According to DFT (PBE), orthorhombic LaInO3 (+2% isotropic strain within the (001) plane) has a longest In bond length in the first coordination shell of 2.255 Å and a lattice strain Δd/d_0 of the (001) planes of -1.910 %.
At the rev-vdW-DF2 level, W2O5 (Cmmm) (-0.5% biaxial strain in the (001) plane) shows an a-axis length of 3.932 Å, a length of lattice vector b of 12.08 Å, a c lattice constant of 3.809 Å, a ρ_calc of 8.215 g/cc, a mean distance to the closest neighbouring atom of 1.909 Å and a minimum first-shell coordination distance d_min of O of 1.871 Å.
According to DFT (PBEsol), La2YAl3O9 (Cmmm) (at a pressure of 3 GPa) has a V/N of 10 Å^3/atom.
At the PET-OMat-S (machine-learned potential) level, NbW (I4_1/amd) shows an E_form of 0.0 eV atom⁻¹.
According to SevenNet-0+D3(BJ) (machine-learned potential), ordered AlAs0.5P0.5 (R3m) (+1% isotropic strain within the (11-20) plane) has a V/N of 22 Å^3/atom.
According to r2SCAN meta-GGA, hexagonal close-packed Zn (uniaxially strained by -1% along [0001]) has a V/N of 14 Å^3/atom. When unstrained Zn (P63/mmc) is measured, the volume is 15.21 Å³/atom (diffraction).
According to PET-OMat-S (machine-learned potential), In2GaAl3P6 (P-4m2) (-3% isotropic strain within the (110) plane) has a strain energy of 14.80 meV per atom and a mean in-plane stress (negative in compression) of -3.645 GPa.
At the r2SCAN meta-GGA level, B2 AuZn (Pm-3m) (+2% biaxial strain in the (001) plane) shows a D(E) averaged from about 0.2 eV below to about 0.2 eV above E_F of 0.227 states/eV per atom, a mean magnitude of the group velocity on the Fermi surface of 15.32 10⁵ m/s and a mean in-plane stress (negative in compression) of 0.405 GPa.
According to HSE06 hybrid DFT, ordered Sn0.5Ge2Si0.5N4 (C2/m) has a calculated minimum vertical band gap of 2.511 eV.
At the SevenNet-l3i5 (machine-learned potential) level, B2 ScRu (uniaxially strained by -1.5% along [110]) shows a V/N of 17 Å^3/atom. Experimentally, unstrained ScRu (Pm-3m) has a volume of 16.43 Å³/atom (diffraction).
According to DFT-LDA, Ti2NbVO8 (C2/m) has a D(E) averaged from about 0.4 eV below to about 0.4 eV above E_F of 0.402 states/eV per atom, a spin polarization ratio near the Fermi energy of 65.71 % and a max. atomic spin moment m_s of 1.204 μ_B.
According to HSE06 hybrid DFT, PtSn3S7Se (P3m1) has a calculated minimum vertical band gap of 2.008 eV.
According to DFT (PBEsol), TaNb2CN2 (C2) ((100) in-plane biaxial strain of +3.6%, no out-of-plane cell relaxation) has a calculated E_g of 0.0 eV.
According to DFT (PBEsol), SrMg2CO (P3m1) (-0.8% biaxial strain in the (10-10) plane) has a c lattice constant of 6.354 Å, a ρ_calc of 3.563 g/cc, a mean distance to the closest neighbouring atom of 2.306 Å, a minimum first-shell coordination distance d_min of Mg of 2.216 Å, a longest Mg bond length in the first coordination shell of 2.243 Å and a lattice strain Δd/d_0 of the (10-10) planes of 0.509 %.
At the DFT-LDA level, zincblende FeN (F-43m) (remark: doubtful) shows a D(E) averaged from about 0.2 eV below to about 0.2 eV above E_F of 0.630 states/eV per atom and a mean magnitude of the group velocity on the Fermi surface of 3.785 10⁵ m/s.
At the r2SCAN meta-GGA level, ordered Cd0.6Hg0.4S0.4Te0.6 (Cm) (+3% isotropic strain within the (001) plane) shows a calculated E_g of 0.4 eV.
At the DFT (PBEsol) level, Cd2Nb (Fddd) shows a calculated E_g of 0.0 eV.
According to rev-vdW-DF2, SnCuO2 (Cm) has a ρ_calc of 6.029 g/cc, a mean distance to the closest neighbouring atom of 1.966 Å, an a-axis length of 5.872 Å, a length of lattice vector b of 4.194 Å, a c lattice constant of 9.637 Å and a β angle of the conventional unit cell of 95.89 °.
According to MEAM (force field), Ti2Ni (Fd-3m) (uniaxially strained by +1.2% along [001]) has a strain energy of 0.844 meV per atom and a σ (uniaxial, tension positive) of 1.469 GPa.
According to DFT (PBE), a sheet of In2Sb2Se3Te3 (on the lattice of Bi2Sb2Se3Te3) (remark: doubtful) has a vacuum work function of 5.5 eV.
According to HSE06@PBE, hexagonal BN (+1.2% isotropic strain within the (0001) plane) has a calculated E_g of 4.7 eV. As measured, unstrained BN (hexagonal, P63/mmc) has a band gap of 5.9 eV (direct).
At the PET-OMat-S (machine-learned potential) level, CoSb6S2 (P-62m) shows a V/N of 24 Å^3/atom.
According to r2SCAN meta-GGA, a sheet of Ga2SeTe2 (on the lattice of Sc2SeTe2) (remark: doubtful) has a vacuum work function of 5.6 eV.
According to PET-OMat-S+D3(BJ) (machine-learned potential), wurtzite ZnTe (P63mc) (-2% uniaxial strain along [0001]) has a lowest zone-center optical phonon frequency (negative if imaginary) of 26.09 cm⁻¹.
According to PBE+D3(BJ), a free-standing 2D crystal of GeSSe (both in-plane lattice constants changed by +1%) has a calculated E_g of 0.2 eV.
According to PBE+U, Ba3Gd2WO9 (Immm) has a V/N of 16 Å^3/atom.
According to DFT-LDA, Si2CO6 (C2) (uniaxially strained by -1.2% along [010]) has a CBM effective mass of 0.54 m0.
At the DFT (PBEsol) level, NaLaHf2O6 (P4/mmm) (remark: doubtful) shows a CBM effective mass of 0.60 m0.
According to MS2, 1T-TiTe2 (P-3m1) has a D(E) averaged from about 0.2 eV below to about 0.2 eV above E_F of 0.414 states/eV per atom and a mean magnitude of the group velocity on the Fermi surface of 4.899 10⁵ m/s.
According to DFT-LDA, YAg2Al3 (P6/mmm) (with the lattice vectors of YNi2Al3) has a D(E) averaged from about 0.4 eV below to about 0.4 eV above E_F of 0.369 states/eV per atom.
At the RPBE level, ordered W0.5Mo0.5 (P4/mmm) (with the lattice vectors of WRu) shows a calculated E_g of 0.0 eV.
At the DFT (PBEsol) level, ordered PbZr0.5Hf0.5O3 (R3m) shows a ρ_calc of 9.051 g/cc, a mean distance to the closest neighbouring atom of 2.108 Å, an a-axis length of 5.842 Å, a c lattice constant of 14.53 Å and a mean distance d_avg of the 6 nearest atoms from the Hf site of 2.078 Å.